DFT results

1. cubic As3 Ga4 N1 (Pm-3m, cubic): LAK volume per atom 18 Å³ per atom
2. tetragonal O10 Si3 Sr4 (I4/mmm, tetragonal): r²SCAN volume per atom 11 Å³ per atom
3. monoclinic Cu2 K2 S4 Th1 (C2/m, monoclinic): GGA-PBEsol volume per atom 22 Å³ per atom
4. orthorhombic Ca2 Cd1 P1 Sb1 (Cmc2₁, orthorhombic), ε_[100] = +1%, uniaxial: PET-OMat-S+D3(BJ) (machine-learned potential) volume per atom 26 Å³ per atom
5. trigonal Ag1 H6 Ir1 Li2 (P-3m1, trigonal): GGA-PBEsol volume per atom 10 Å³ per atom
6. tetragonal S2 Sb2 Se1 (I4₁md, tetragonal): GGA-PBEsol volume per atom 33 Å³ per atom
7. hexagonal Al1 N1 Nb2 (P6₃/mmc, hexagonal), biaxial ε_∥ = +2.4%, (10-10) plane: r²SCAN volume per atom 14 Å³ per atom
8. NiAs-type PtSn (P63/mmc), +0.75% biaxial strain in the (11-20) plane: PET-OMat-S (machine-learned potential) volume per atom 21 Å³ per atom; vs observed: unstrained PtSn (P63/mmc): volume = 19.81 Å³/atom (diffraction)